First-principles data

Ta2Rh2GaSb in I-42d, No. 122 was studied in r²SCAN, where its Bader partial charge averaged over Ta sites equals 1.43 e, its Bader partial charge averaged over Rh sites equals -1.44 e, its Bader partial charge averaged over Ga sites equals 0.10 e and its Bader partial charge averaged over Sb sites equals -0.10 e.
C7H9LiO9S in P-1, No. 2 was studied in HSE06, where its calculated Eg equals 3.17 eV.
Within HSE06, C11H10N2O5S in P-1, No. 2 is found to have a calculated Eg of 5.30 eV.
Experimentally, Na2S2O8 (P-1) has a volume of 12.66 Å³/atom (150 K, diffraction). Na2S2O8 in P-1, No. 2 was studied in r²SCAN, where its volume equals 12.8 A^3/atom.
Within r²SCAN, half-Heusler LiAuSb (remark: metallic, and in good metals electrons carry most of the heat) is found to have a κe (Wiedemann–Franz, 300 K) of 59 W/(m K), a ratio of bulk to shear moduli (K/G) of 9.49, a vl of 2.91 km/s, a transverse speed of sound of 0.88 km/s, an average sound speed v_avg of 1.01 km/s, a Debye temperature of 108 K and a minimum lattice thermal conductivity κ_min of 0.34 W/(m K).
CaAgBiS3 in P2_1/m, No. 11 was studied in r2SCAN shifted to the HSE06 gap + SOC, where its refractive index in the long-wavelength limit equals 2.96, its high-frequency dielectric constant equals 8.78, its refractive index at a wavelength of 589 nm equals 3.56, its zero-frequency electronic birefringence Δn(0) equals 0.129, its birefringence at 589 nm equals 0.392 and its direct absorption onset at α = 1 μm⁻¹ equals 1.74 eV.
MnRhCuSn in F-43m, No. 216 was studied in r²SCAN, where its volume-normalised absorption cross-section of a small spherical particle in water over 400–700 nm equals 18 μm²/μm³ and its volume-normalised absorption cross-section of a small spherical particle in water over 700–1350 nm equals 9.7 μm²/μm³.
NiPaIrO6 in P4_2nm, No. 102 was studied in r2SCAN+U, where its magnetic moment per atom equals 0.00 μ_B/atom.
Within r2SCAN+rVV10, BaGdAgTe2Se in Cmcm, No. 63 is found to have an electric field gradient (EFG) Vzz at gadolinium nuclei of -2.90 ×10²¹ V/m², a Gd quadrupolar asymmetry parameter ηQ of 0.94, an abs(CQ) for Gd of 89.1 MHz, a highest NQR transition frequency for Gd of 50.7 MHz, an electric field gradient (EFG) Vzz at tellurium nuclei of 12.9 ×10²¹ V/m² and a Te quadrupolar asymmetry parameter ηQ of 0.11.
Within r2SCAN+rVV10, β-BiI in C2/m is found to have a nearest-neighbour spacing d(Bi–Bi) of 3.03 Å and a closest Bi–I contact distance of 3.11 Å.
NdRhSn in P-62m, No. 189 was studied in r²SCAN, where its Bader partial charge averaged over Nd sites equals 1.47 e, its Bader partial charge averaged over Rh sites equals -1.28 e and its Bader partial charge averaged over Sn sites equals -0.19 e.
K2CdPu3O12 in P-1, No. 2 was studied in r2SCAN+U, where its magnetization equals 0.077 T.
Zr2PdGa3 in P6_3/mmc, No. 194 was studied in r²SCAN, where its average volume of zirconium atoms by Bader partitioning equals 16.2 Å^3, its average volume of palladium atoms by Bader partitioning equals 19.8 Å^3 and its average volume of gallium atoms by Bader partitioning equals 16.6 Å^3.
Within HSE06, C7H8N2O4S in P-1 is found to have a calculated minimum vertical gap between the valence and conduction bands of 3.19 eV and a calculated energy gap including spin-orbit interaction of 3.13 eV.
Within r2SCAN+rVV10, KTaOI4 in C2 is found to have an energy above the ground-state hull of 19 meV atom⁻¹, a cohesive energy (E_coh) of 3.93 eV per atom, a density of 5.46 g cm⁻³ and a formation enthalpy with spin-orbit coupling of -1.358 eV per atom.
SrZrAs2 in P6_3/mmc, No. 194 was studied in r2SCAN+rVV10, where its volume equals 24.6 A^3/atom.
When C5H9Cl5MoNO2 (P21) is measured, the volume is 13.18 Å³/atom (100 K, diffraction). C5H9Cl5MoNO2 in P2_1, No. 4 was studied in r2SCAN+rVV10, where its volume equals 12.9 A^3/atom.
Within r²SCAN, Sc2Ir2O7 in Fd-3m is found to have a Drude plasma frequency of 1.56 eV, a r.m.s. Fermi speed of 2.02 ×10⁵ m/s, a ρ·λ of 42.7 ×10⁻¹⁶ Ω m² and a transport spin polarization of -100 %.
NaP15 in P-1 was studied in r2SCAN+rVV10, where its nearest-neighbour spacing d(P–P) equals 2.16 Å and its closest Na–P contact distance equals 2.96 Å.
La3Rh4Bi2Sb2 in P-3m1, No. 164 was studied in r²SCAN, where its Re εr at 633 nm wavelength equals 1.3 and its dielectric loss factor ε″ at 633 nm wavelength equals 16.
YPSe in Pnma was studied in r²SCAN, where its volume equals 21.2 A^3/atom.
Within r2SCAN shifted to the HSE06 gap, Al3CrS6 in R3 is found to have a no(589 nm) of 2.79 and a RI at 589 nm (along c) of 2.69.
Within r2SCAN+rVV10, Nb3SBr7 in P3m1 is found to have an average electron effective mass of 3.20 m_e.
D03 V3Ga was studied in r²SCAN, where its B0 equals 152 GPa.